Calculated properties

Experimentally, PbSe (Fm-3m) has a band gap of 0.27 eV (powder, diffuse reflectance). B1 lead selenide was studied in GW (G₀W₀@PBEsol), where its calculated electronic band gap equals 0.7 eV.

ordered ZnS₀.₆Se₀.₄ (R3m) (biaxially strained by +3% in the (101̄0) plane, cell otherwise fixed) was studied in PBE, where its calculated electronic band gap equals 1.1 eV.

Within PBEsol, Cd2V2O7 (C2/m) is found to have a calculated electronic band gap of 2.4 eV.

Within PBEsol, Ba₃IrMn₂O₉ (R3m) ((0001)-plane biaxial strain: -4.5%) is found to have a calculated electronic band gap of 0.0 eV.

Within TPSS, Bi₂ScAlO₆ (P4/mmm) is found to have a calculated electronic band gap of 0.9 eV.

When Ga0.75Al0.25As (alloy, F-43m) is measured, the band gap is 1.81 eV (film, 300 K, direct, reflectivity). Within r2SCAN, ordered Ga₀.₇₅Al₀.₂₅As (P3m1) (under uniaxial strain of +3.6% in the [0001] direction, other dimensions fixed) is found to have a calculated electronic band gap of 0.8 eV.

Experiment gives unstrained SiC (4H, P63mc) a band gap of 3.26 eV (below 5 K). 4H-SiC (P63mc) (+1.5% biaxial strain in the (0001) plane) was studied in revPBE, where its calculated electronic band gap equals 2.2 eV.

Within HSE06@PBE, ordered Na₀.₅Li₀.₅IrO₂ (P2/m) ((010)-plane biaxial strain: -2.4%) is found to have a calculated electronic band gap of 2.9 eV.

InGaAlN₃ (Cm) (biaxially strained by +3% in the (001) plane, cell otherwise fixed) was studied in HSE06@PBE, where its calculated electronic band gap equals 2.0 eV.

ordered ZnS₀.₅Se₀.₅ (P6₃mc) was studied in HSE06@PBE, where its calculated electronic band gap equals 2.4 eV.

HfSi₂C₃ (Cmc2₁) was studied in GW (G₀W₀@PBE), where its calculated electronic band gap equals 0.5 eV.

Within mBJ, ordered Mg₀.₅Zn₀.₅Sc₂O₄ (F4̄3m) is found to have a calculated electronic band gap of 5.1 eV.

double perovskite Rb₂AgSbCl₆ was studied in r2SCAN, where its calculated electronic band gap equals 1.6 eV.

Within r2SCAN, IrPtSi₂ (Pmn2₁) (uniaxial [100] strain of +1%) is found to have a calculated electronic band gap of 0.0 eV.

Within r2SCAN, CuZr (Cm) ((001)-plane biaxial strain: +1%) is found to have a calculated electronic band gap of 0.0 eV.

Within HSE06, Ge₂Sc₂Se₅ (P3̄m1) (same cell size and shape as Ge₂Ga₂Se₅) is found to have a calculated electronic band gap of 1.1 eV.

Na₃AsP₂H₁₈ (P3̄m1) ((101̄0)-plane biaxial strain: -0.75%) was studied in HSE06, where its calculated electronic band gap equals 0.9 eV.

When ZrTiO4 (alloy, Pbcn) is measured, the band gap is 3.65 eV (diffuse reflectance at room temperature). Within HSE06, ZrTiO4 (P-4m2) is found to have a calculated electronic band gap of 3.9 eV.

In2GaN3 (Cm) was studied in HSE06+D4, where its calculated electronic band gap equals 1.1 eV.

In experiments on unstrained CaCl2 (Pnnm), the band gap is 10.5 eV (single crystal, XPS and quantum yield). orthorhombic calcium chloride (Pnnm) ((100)-plane biaxial strain: +1%) was studied in HSE06, where its calculated electronic band gap equals 7.1 eV.

Within PBEsol, RbWAs₂F (P4/mmm) is found to have a calculated electronic band gap of 0.0 eV.

Within MS2, Pb4S3Se (R-3m) (at 1.5 GPa) is found to have a calculated electronic band gap of 0.5 eV.

ordered Sn₀.₅Si₀.₅O₂ (Cmmm) was studied in HSE06@PBE, where its calculated electronic band gap equals 3.7 eV.

Within r2SCAN, NaAuC₂N₂ (R3̄) ((0001)-plane biaxial strain: -0.5%) is found to have a calculated electronic band gap of 1.7 eV.